Calculated properties

3C-SiC (F-43m), +2% biaxial strain in the (111) plane, other dimensions held by HSE06@PBE -> calculated band gap 2.17 eV [experiment: unstrained SiC (3C, F-43m): band gap 2.36 eV (300 K)]
HfZr2O6 (Immm), at 4 GPa by PBEsol -> calculated band gap 3.43 eV
Ga2InSb3 (Imm2, orthorhombic), (001) plane strained biaxially by -1% by PBEsol -> calculated band gap 0.00 eV
Ga2AgLi (Fm-3m, cubic), lattice fixed to that of LiPdGa2 by LDA -> calculated band gap 0.00 eV
ZrN (P63/mmc, hexagonal), initial space group P-3m1 by SCAN -> calculated band gap 0.00 eV [experiment: ZrN (NaCl type, Fm-3m): band gap 0 eV (a metal, no gap)]
Hf3La4O12 (R-3, rhombohedral) by TPSS -> calculated band gap 4.43 eV
WHfCN (P3m1, trigonal), +1.5% axial strain in the [0001] direction by PBEsol -> calculated band gap 0.00 eV
Sn2LaKO6 (P4/mmm, tetragonal) by PBE -> calculated band gap 1.55 eV
MnCaF2I2 (R-3m, rhombohedral) by LDA -> calculated band gap 1.75 eV
Mg2Hf (Fd-3m, cubic) by PBEsol -> calculated band gap 0.00 eV
wurtzite InAs (P63mc, hexagonal), pressure: 3 GPa by PBEsol0 -> calculated band gap 0.82 eV [experiment: InAs (wurtzite, P63mc): band gap 0.44 eV (nanostructure, 300 K, polarized photocurrent spectroscopy)]
InAlAsP (R3m) by PBEsol -> calculated band gap 0.77 eV
ScGa2AlN4 (P3m1), at 8 GPa by GW (G0W0 from PBE) -> calculated band gap 3.77 eV
GeSi2N4 (Pm, monoclinic), pressure: 10 GPa by HSE06@PBE -> calculated band gap 5.64 eV
ordered AlP0.2As0.8 (R3m, rhombohedral), lattice fixed to that of Ga5PAs4 by HSE06 -> calculated band gap 2.07 eV
AgK2Cl3 (P-3m1, trigonal) by LDA -> calculated band gap 2.68 eV
CoIr3 (Cmmm, orthorhombic), (001) plane strained biaxially by +1.5% by PW91 -> calculated band gap 0.00 eV
Al2GaSb3 (Imm2, orthorhombic), +2% [010] uniaxial strain, lateral dimensions fixed by AM05 -> calculated band gap 0.59 eV
YIn2Al2N5 (Cm), -1% uniaxial strain along [010] by RPBE -> calculated band gap 1.29 eV
CaSrCs5P3 (I-4m2, tetragonal) by PBE -> calculated band gap 0.30 eV
ordered ZnSe0.8Te0.2 (I-4m2, tetragonal) by mBJ -> calculated band gap 2.40 eV
NbLi5O5 (C2/m, monoclinic) by HSE06 -> calculated band gap 4.65 eV
rutile TiO2 (P42/mnm) by HSEsol -> calculated band gap 3.28 eV [experiment: band gap 3.0 eV (rutile, bulk)]
AlMo3C2 MAX phase, (0001) plane strained biaxially by -1.2% by r2SCAN+rVV10 -> calculated band gap 0.00 eV
ordered W0.5Mo0.5Se2 (P-6m2, hexagonal) by r2SCAN+D3(BJ) -> calculated band gap 1.01 eV [experiment: W0.5Mo0.5Se2 (monolayer, P63/mmc): optical gap 1.65 eV (monolayer, 12 K, photoluminescence)]
LuSbPNF2 (Pm), +2.4% biaxial strain in the (010) plane, other dimensions held by PBE (remark: doubtful: the gap is so narrow that the bands may be crossed or inverted) -> calculated band gap 0.03 eV
Cd2Be2S3Te (P3m1) by PBE -> calculated band gap 0.00 eV
TiTaGeSi3 (C222), -4.5% biaxial strain in the (010) plane by LDA+SOC -> calculated band gap 0.00 eV
GaCu2ScO4 (P-3m1, trigonal), (0001) plane strained biaxially by -3% by r²SCAN -> calculated band gap 1.52 eV
MgWO4 (I41/amd) by LDA -> calculated band gap 4.29 eV [experiment: MgWO4 (wolframite, monoclinic, P2/c): band gap 4.06 eV]
NaNO2 (Imm2), +4.5% shear strain between [001] and [100] by GLLB-SC -> calculated band gap 4.55 eV [experiment: unstrained NaNO2 (Imm2): optical gap 3.22 eV (77 K, optical absorption onset)]
hexagonal LiZnSb (P63mc) by HSE06+D3(BJ) -> calculated band gap 1.05 eV